First-principles data

B2O3 (boron oxide) (C2, no. 5) by DFT (r2SCAN) → average volume per atom 10 Å3/atom; vs measured: B2O3 (P3121): volume = 9.05 Å³/atom (diffraction)
Na2NiInF7 (Pnma) by r2SCAN+U → average volume per atom 13 Å3/atom
H2O4Cl2S (Cm, no. 8) by r2SCAN+rVV10 → average volume per atom 14 Å3/atom
Zn2MgLa (Cmcm, no. 63) by DFT (r2SCAN) → average volume per atom 23 Å3/atom